## zinc-blende ZnTe, Be_Zn defect, substituted fraction x = 1/16
HSE06 hybrid DFT results
calculated max. energy gap near EF: 2.280 eV
calculated gap between the highest occupied and lowest unoccupied levels: 2.280 eV
measured: undoped ZnTe (F-43m): band gap 2.39 eV (2 K)